Calculations on WAlN2 (P-6m2) with PET-OMAD-S (machine-learned potential) yield a volume of 9.5 Å³ per atom.
With PET-MAD-S 1.6 (machine-learned potential), we obtain for AlHgO2 (R-3m) a volume of 11.5 Å³ per atom.
With SevenNet-l3i5 (machine-learned potential), we obtain for ordered Zr0.75Ti0.25Se2 (Amm2) (remark: doubtful: it relaxed to a cell whose proportions differ from the given one's by over 8%) a volume of 27.2 Å³ per atom.
Calculations on AlGa2InSb4 (Pmm2) (at 4 GPa) with PET-OMat-S (machine-learned potential) yield a volume of 29.3 Å³ per atom.
With PET-OMat-S (machine-learned potential), we obtain for ordered Sn0.75Si0.25C (P-43m) (+0.5% biaxial strain in the (001) plane) a volume of 14.8 Å³ per atom.
With PBE, we obtain for VNb2Ta3N6 (P-6) (-0.5% uniaxial strain along [0001]) a volume of 11.2 Å³ per atom.
Calculations on ZnCu2Ni (P4/mmm) (at 4.5 GPa) with PET-OMAD-S (machine-learned potential) yield a volume of 11.1 Å³ per atom. When ZnCu2Ni (P4/mmm) at ambient pressure is measured, the volume is 12.01 Å³/atom (diffraction).
Calculations on PtSr2TeO6 (C2/m) with PBEsol yield a volume of 15.9 Å³ per atom.